Simulation summary

* Au<sub>5</sub>Ga [R32, No. 155], under biaxial strain of +1% in the (11-20) plane: PBEsol (remark: doubtful) elastic strain energy 1.080 meV/atom
* CuNb [R-3m, No. 166]: PET-OMat-S (machine-learned potential) formation energy 0.26 eV/atom
* Hf2SSeTe2 [Cm], -3% biaxial strain in the (100) plane: PBE+D3(BJ) V/N 25.0 A^3/atom
* MoSSe [P-6m2, No. 187], P-6m2 chemical order, 35% hetero-pairs: LDA (remark: doubtful: the gap is so narrow that the bands may be crossed or inverted) calculated band gap 0.04 eV; vs measured: MoSSe (P3m1): optical gap = 1.68 eV (film, 1 layer, photoluminescence)